PBEsol gives YGaSc3InN6 in Cm, monoclinic a cell volume per atom of 11.7 Å^3/atom.

rev-vdW-DF2 gives a sheet of orthorhombic GeS in Pnma (2 layers) a CBM depth below vacuum of 3.68 eV. Experiment gives GeS (Pnma) an electron affinity of 4.11 eV (photoemission ionisation energy minus band gap).

LDA predicts that In2Al2As3Sb in Amm2 (remark: doubtful) has a cell volume per atom of 26.3 Å^3/atom.

PBEsol gives the (001) surface of CrB-type BaPb in Cmcm (12.0 Å film) a near-Fermi-level density of states (DOS, window half-width ≈ 0.2 eV) of 0.687 states/eV per atom.

vdW-DF predicts that a neutral O interstitial in RuGe in Pm-3m (32-atom cell, Ru-rich) (remark: doubtful: it includes the strain energy of another functional's geometry) has an energy of formation of 2.42 eV.

HSE06@PBE gives neutral H in an interstitial position in rocksalt LiCl in Fm-3m, cubic (32-atom simulation cell) a computed highest occupied to lowest unoccupied eigenvalue gap of 3.087 eV, a total spin magnetic moment of the cell of 1 μ_B and a maximum local spin moment of 0.217 μ_B.

r²SCAN gives the (10-10) surface of AgZn2 in P63/mmc (8.8 Å film) an E_vac − EF of 4.27 eV.

vdW-DF-C09 gives a neutral vacancy on the Sb sublattice in SbTe2I in Pmma, orthorhombic (32-atom simulation cell) a near-Fermi-level density of states (DOS, window half-width ≈ 0.4 eV) of 0.438 states/eV per atom.

SCC-DFTB (tight binding) gives β-tin Si (001) (t_film = 12.4 Å) a computed bandgap energy of 0.00 eV. In the lab, bulk Si (diamond structure, Fd-3m) shows a band gap of 1.12 eV.

PBE predicts that the (001) surface of ReP3 in Pnma (5.2 Å film) has an E_surf of 1.74 J/m².

WC predicts that α-Al2O3 (remark: doubtful: it includes the strain energy of another functional's geometry) has a formation energy from the elements of -3.12 eV atom⁻¹. Experiment gives Al2O3 (R-3c) a formation enthalpy of -1675.7 kJ/mol, or -3.4735 eV/atom (corundum, single crystal, 298.15 K, combustion calorimetry).

LDA gives a (100)-oriented surface of VO2(R) (t_film = 9.1 Å) a mean nearest-neighbour (NN) spacing of 1.821 angstrom, a film thickness t from the outermost nuclear positions of 8.739 angstrom and a shortest nearest-neighbor distance of 1.741 angstrom.

PBEsol predicts that NbMo5 (010) in Cmmm, orthorhombic (t_film = 4.5 Å) has a mean nearest-neighbour (NN) spacing of 2.535 angstrom, a film thickness t from the outermost nuclear positions of 2.423 angstrom and a shortest nearest-neighbor distance of 2.473 angstrom.

PBEsol predicts that TiIrO4 (100) in Cmmm, orthorhombic (t_film = 12.8 Å) has an E_vac − EF of 5.89 eV.

PW91 predicts that In2GaSb3 in Imm2, orthorhombic has an incompressibility of 40 GPa.

PBEsol gives SnGeSSe in R3m (remark: doubtful: it relaxed to a cell whose proportions differ from the given one's by over 8%) a cell volume per atom of 22.8 Å^3/atom.

r2SCAN+rVV10 gives a neutral vacancy on the Te sublattice in Ge4SSe2Te in Pm, monoclinic (32-atom simulation cell) a computed largest spacing between adjacent energy levels near the Fermi level of 0.705 eV and a computed highest occupied to lowest unoccupied eigenvalue gap of 0.705 eV.

LDA gives a two-dimensional (2D) nanosheet of ZrS2 in P-3m1, trigonal (layer count 5) a valence band maximum below the vacuum level of 6.34 eV. Measurements on ZrS2 (P-3m1) find an ionisation energy of 6.9 eV (single crystal, (001) face, photoemission threshold).

WC predicts that Ga5PAs4 in R3m (remark: doubtful: it includes the strain energy of another functional's geometry) has a formation energy from the elements of -0.33 eV atom⁻¹.

PBE gives a neutral vacancy on the La sublattice in CsLaZnTe3 in Cmcm, orthorhombic (36-atom supercell, referenced to the pure elements) an energy of formation of 6.73 eV.

PBEsol predicts that rocksalt NbC in Fm-3m, cubic has a cell length a of 4.443 angstrom, a crystal density of 7.946 g/cm³, a mean nearest-neighbour (NN) spacing of 2.221 angstrom and a shortest nearest-neighbor distance of 2.221 angstrom. In experiments on it, a = 4.477 Å (rock salt) and the density is 7.78 g/cm³ (theoretical density).

HSE06@PBE gives As2O3 in P2_1/c, monoclinic a computed lowest direct bandgap of 4.612 eV. As measured, As2O3 (monoclinic, P21/c) has a band gap of 4.0 eV.

PBEsol gives a two-dimensional (2D) nanosheet of BP a CBM depth below vacuum of 4.29 eV.

HSE06@PBE gives GaAl2As3 (010) in Imm2, orthorhombic (t_film = 18.1 Å) a computed lowest direct bandgap of 2.222 eV.